Calculated properties

Crystal & Space group & Case & observed & Theory & Remark & V/N [Å³ per atom] \\
\hline
lead fluoride (PbF2) & Fm-3m, #225 & -1.5% (111) biaxial strain & unstrained PbF2 (Fm-3m): volume 18.02 Å³/atom (diffraction) & DFT-PBEsol & - & 16.8 \\
Sc4C2Ge & R3m, #160 & - & - & rev-vdW-DF2 & - & 18.5 \\
yttrium gallium aluminum nitride (YGa2AlN4) & P-42m, #111 & - & - & WC & - & 12.8 \\
HfTaSiGe & Pm, #6 & - & - & MACE-MPA-0 (machine-learned potential) & - & 16.7 \\
O3-NaCrO2 & R-3m & - & - & DFT-PBEsol & not the ground state & 10.1 \\
Al2Co & I4/mmm & - & - & DFT-PBEsol & - & 12.6 \\
intermetallic WAg & Pmma, #51 & - & - & SevenNet-l3i5 (machine-learned potential) & - & 16.6 \\
CO2 & P6222, #180 & - & CO2 (Pa-3): volume 14.82 Å³/atom (150 K, diffraction) & DFT-PBEsol & - & 8.1 \\
scandium manganese silicide (Sc3Mn2Si3) & Cmcm, #63 & - & - & DFT-PBE & - & 16.4 \\
ZnGeN2 & P3m1 & - & ZnGeN2 (Pna21): volume 11.40 Å³/atom (diffraction) & DFT-PBEsol & - & 11.6 \\
AgCuAl6 & P4/mmm & +0.8% biaxial strain in the (001) plane & - & PET-OMAD-S (machine-learned potential) & - & 15.5 \\
intermetallic Ag4CuNiSn2 & Pm, #6 & +2.4% (100) biaxial strain & - & DFT-PBE & - & 17.9 \\
Rh3Si2Se2 & R-3m & - & - & DFT-r2SCAN & - & 16.2 \\
ordered In0.25Ga0.75N & P3m1, #156 & uniaxial [0001] strain of -0.8% & - & DFT-PBE & - & 12.8 \\
In3P2N & Cmc21 & - & - & PET-OMAD-S (machine-learned potential) & - & 21.5 \\
barium tin lead oxide (Ba2SnPbO6) & P4/mmm, #123 & 5 GPa & - & DFT-PBEsol & - & 14.4 \\
titanium niobium vanadium oxide (Ti2NbVO8) & C2/m, #12 & - & - & DFT-PBE & - & 10.9 \\
potassium copper fluoride (K2CuF4) & Fmmm, #69 & - & K2CuF4 (I4/mmm): volume 15.64 Å³/atom (diffraction) & PET-OMat-S (machine-learned potential) & not the ground state & 15.9 \\
InBN2 & P3m1 & - & - & WC & - & 10.4 \\
Sn2GeSiO8 & I-4 & - & - & MACE-MPA-0 (machine-learned potential) & - & 10.4 \\
Chevrel phase Mo6InS8 & - & -1.5% (0001) biaxial strain & - & GFN1-xTB (tight binding) & - & 17.5 \\
HfZrNbN3 & P3m1 & - & - & PET-MAD-S 1.6 (machine-learned potential) & - & 11.6 \\
β-Co & - & - & volume 11.13 Å³/atom (diffraction) & RPBE & - & 11.2 \\
magnesium tantalum niobium oxide (MgTaNbO6) & P-421m, #113 & -2.4% (001) biaxial strain & - & DFT-PBEsol & - & 11.0 \\